[DFT (r2SCAN)] Al3PAs2 in I-4m2: onset of strong absorption (10 per μm) = 3.459 eV, reflectance at 589 nm = 26.47 %, refractive index at 589 nm = 3.119, extinction coefficient at 589 nm = 0.000, refractive index at 193 nm = 1.469, extinction coefficient at 193 nm = 2.885
[DFT-PBEsol] MgB2S4 in I4/m, neutral vacant sulfur site (VS), 56-atom cell: calculated widest gap near the Fermi level = 1.786 eV, calculated gap between filled and empty levels = 1.786 eV
[r²SCAN+D3(BJ)-ATM] ordered In0.875Ga0.125Sb in Pmm2, neutral antisite gallium on the antimony sublattice (GaSb) (site 2 of 6), 32-atom cell, from the pure elements (remark: doubtful): formation energy = 1.3 eV
[hybrid DFT (HSE06)] Ta2MoCo8Ni in P3m1, neutral vacant cobalt site (VCo) (next to 12 Co, 3 Mo and 1 Ta), 36-atom cell: density of states within about 0.4 eV of the Fermi level = 0.414 states/eV per atom, spin polarisation near the Fermi level = -14.52 %, net spin moment of the cell = 46.05 μB, largest spin moment on one atom = 2.113 μB
[rVV10] MoVS3Se in Cm, sheet, 2 layers (remark: doubtful): work function = 6.1 eV
[DFT-PBEsol] Sc5GaN6 in C2/m, (010) surface, 14.1 Å film: surface energy = 2.8 J/m²
[DFT (r2SCAN)] Au7Zn in Fm-3m: density of states within about 0.4 eV of the Fermi level = 0.296 states/eV per atom
[r²SCAN0] BaCu2S2 in Pnma, neutral vacant sulfur site (VS) (site 2 of 2), 40-atom cell: calculated widest gap near the Fermi level = 2.171 eV, calculated gap between filled and empty levels = 2.171 eV; vs expt.: undoped BaCu2S2 (α, Pnma): band gap = 2.3 eV
[DFT-PBEsol] K3F2Br in Immm, (100) surface, 12.8 Å film: electron affinity = 1.2 eV
[DFT (r2SCAN)] Cr2MoVN4 in P-6m2, Al substituting for Cr, 12.5% Al (remark: doubtful): spin polarisation near the Fermi level = -13.58 %, largest spin moment on one atom = 2.400 μB
[DFT (r2SCAN)] PdFeCl4 in I-4 (remark: doubtful): lattice constant a = 6.981 Å
[DFT (LDA)] MgCr6P4 in P-6m2, neutral antisite chromium on the phosphorus sublattice (CrP) (6-fold site), 33-atom cell: density of states within about 0.4 eV of the Fermi level = 1.086 states/eV per atom, spin polarisation near the Fermi level = -0.65 %, largest spin moment on one atom = 0.242 μB
[hybrid DFT (HSE06)] KMnCl3 in P4/mbm, (100) surface, 6.9 Å film (remark: not the ground state): ionization energy = 6.5 eV
[GAM] Mg6SSe5 in C2/m: static dielectric constant = 36
[DFT (r2SCAN)] TaNb5Mo6 in C2/m, manganese atom occupying a niobium lattice site (MnNb) (site 3 of 3), 1 in 10: density of states within about 0.4 eV of the Fermi level = 0.631 states/eV per atom
[DFT-PBEsol] La8Ru3Pt2 in P-1, neutral Ru vacancy (6-fold site), 26-atom cell, from the pure elements: formation energy = 0.4 eV
[PET-MAD-S 1.6 (machine-learned potential)] Cr3MnGa2 in P4mm, aluminum atom occupying a gallium lattice site (AlGa) (next to 6 Cr, 4 Ga and 4 Mn), 1 in 8: substitution energy = -0.4 eV
[PET-MAD-S 1.6 (machine-learned potential)] MgTi2Ga2 in P4/mbm: formation energy = -0.4 eV per atom
[DFT (r2SCAN)] Au12Ag3Al in P4/mmm, mercury atom occupying a gold lattice site (HgAu) (site 2 of 5), 1 in 24: substitution energy = 0.7 eV
[DFT-PBEsol] Ge7SSe2Te4 in Cm, neutral antisite germanium on the tellurium sublattice (GeTe) (site 4 of 4), 42-atom cell, from the pure elements: formation energy = 1.4 eV
[DFT (LDA)] 3R-copper gallium oxide, sulfur atom occupying an oxygen lattice site (SO), 3.12% S: calculated widest gap near the Fermi level = 0.819 eV, calculated gap between filled and empty levels = 0.819 eV; vs expt.: undoped CuGaO2 (R-3m): band gap = 2.55 eV (powder, optical absorption)
[r²SCAN+D4] BaCdOSe in P6_3mc, indium atom occupying a cadmium lattice site (InCd), 1 in 8: substitution energy = 0.9 eV
[DFT (LDA)] In6PSb5(100) surface in C2, 20.4 Å film: calculated smallest direct gap = 0.216 eV
[hybrid DFT (HSE06)] PtS in P42/mmc, Ag substituting for Pt, 1 in 16: calculated widest gap near the Fermi level = 0.324 eV, calculated gap between filled and empty levels = 0.324 eV, largest spin moment on one atom = 0.240 μB; vs expt.: undoped PtS (P42/mmc): optical gap = 1.4 eV (at an unstated temperature, by diffuse reflectance)